Computed values

DFT-PBEsol gives HfTe (P-6m2) a density of states within about 0.2 eV of the Fermi level of 0.124 states/eV per atom. DFT-HSE06 predicts that Rb2TeI6 (rubidium hexaiodotellurate) (Fm-3m) has a volume of 46 Å³/atom. MACE-MPA-0 (machine-learned potential) gives Ta2CuAl3 (R-3m) a formation energy of -0.3 eV/atom. TASK predicts that GaBAs2 (P-4m2) (at 9 GPa) has a computed band gap of 1.0 eV. DFT-r2SCAN predicts that Li3PSe4 (lithium tetraselenophosphate) (Pmn21) (remark: without LO-TO splitting) has a highest zone-center phonon frequency of 448 cm-1. rVV10 gives HfNb2Se6 (P-31m) a lowest optical phonon at the zone centre (negative if imaginary) of 76.86 cm⁻¹. DFT-PBEsol gives Cd2GeN4Si (I-4) a formation energy of -0.4 eV/atom. DFT-r2SCAN predicts that Ba2O3Sr (Immm) (uniaxially strained by +3% along [010], zero transverse strain) has an energy relative to the unstrained cell of 7.032 meV/atom and a uniaxial stress, positive in tension of 3.541 GPa. PET-MAD-S 1.6 (machine-learned potential) gives AlB4N5 (I-4m2) a shear modulus (Hill average) of 273.9 GPa, a Young's modulus (Hill average) of 637.9 GPa, an elastic constant C11 of 748.5 GPa, an elastic constant C12 of 18.54 GPa, an elastic constant C13 of 167.4 GPa and an elastic constant C33 of 651.9 GPa. DFT-PBEsol predicts that ScZr4In (Cmmm) has a bulk modulus of 88 GPa. DFT-PBEsol gives TiV4W (F-43m) a volume of 14 Å³/atom. PBEsol+D3(BJ) gives Cl2HgO2SnSr (Cm) (remark: doubtful: it includes the strain energy of another functional's geometry) a formation energy of -1.7 eV/atom. DFT (LDA) predicts that BaGa2Ge2 (I4/mmm) has a computed band gap of 0.0 eV. DFT-r2SCAN gives CN2VW2 (Amm2) (cell parameters taken from NbW2CN2) a density of states within about 0.2 eV of the Fermi level of 0.397 states/eV per atom, a Drude plasma energy (mean over directions) of 4.040 eV and a resistivity times mean free path, ρλ (mean over directions) of 12.73 10⁻¹⁶ Ω m². Experiment gives PtAl2 (Fm-3m) a volume of 17.20 Å³/atom (diffraction). DFT-HSE06 predicts that fluorite-type platinum dialuminide has a volume of 17 Å³/atom. MACE-MPA-0 (machine-learned potential) gives ClN2Sr2 (C2/c) (-3% biaxial (001) strain at constant perpendicular cell length) an energy relative to the unstrained cell of 13.72 meV/atom and a mean in-plane stress, positive in tension of -3.942 GPa. DFT-PBEsol predicts that Cd2InLiSe3Te (Cm) has a bulk modulus of 38 GPa. DFT (LDA) predicts that AuBa2O4Tl (P4/mmm) has a density of states within about 0.2 eV of the Fermi level of 0.043 states/eV per atom. DFT-HSE06 gives AuPd2Sn (Fm-3m) a formation energy of -0.5 eV/atom. rVV10 predicts that SnTe (tin telluride) (Pnma) (at a pressure of 4 GPa) has a density of states within about 0.2 eV of the Fermi level of 0.053 states/eV per atom. DFT-PBEsol gives BaCaO8S2 (R-3) a formation energy of -2.3 eV/atom. DFT-PBEsol gives CMgScY2 (P4/mmm) a density of states within about 0.2 eV of the Fermi level of 0.991 states/eV per atom, a shear modulus (Hill average) of 51.51 GPa, a Young's modulus (Hill average) of 125.9 GPa, an elastic constant C11 of 144.3 GPa, an elastic constant C12 of 36.55 GPa and an elastic constant C13 of 40.57 GPa. mTASK gives Cs2MoO2S2 (C2/c) (ε_biax = -3.6% in the (001) plane) a computed smallest direct gap of 3.217 eV. DFT-r2SCAN gives AuCa2Pd (Fm-3m) (ε_biax = +0.5% in the (110) plane) a volume of 23 Å³/atom. As measured, GeO2 (rutile, P42/mnm) has a band gap of 4.68 eV (10 K, optical absorption). DFT-HSE06 gives GeO2 (germanium dioxide) (C2/c) a computed band gap of 5.2 eV. SevenNet-0 (machine-learned potential) predicts that Nb2NiSi2 (Immm) (remark: without LO-TO splitting) has a highest zone-center phonon frequency of 421 cm-1. r2SCAN+rVV10 predicts that Bi2In3O4Sc (Amm2) has a density of states within about 0.4 eV of the Fermi level of 0.222 states/eV per atom. SCAN+rVV10 predicts that GeS3SnTe (P3m1) has a volume of 23 Å³/atom. optPBE-vdW gives Cs2TiBr5I (I4mm) a hole mass (harmonic mean over directions) of 0.914 m_e. DFT-PBEsol gives GaYZn (P63mc) a bulk modulus of 83 GPa. DFT (LDA) gives In2SSb2SeTe4 (P2/m) a density of states within about 0.2 eV of the Fermi level of 0.321 states/eV per atom. SG4 gives Ba3Co2N2Pd2Sr (Fmmm) (remark: doubtful: the cell and its end members may not have kept one structure) an energy of mixing from Sr2CoPdN and Ba2CoPdN in the P4/mmm structure of 7.436 meV/atom.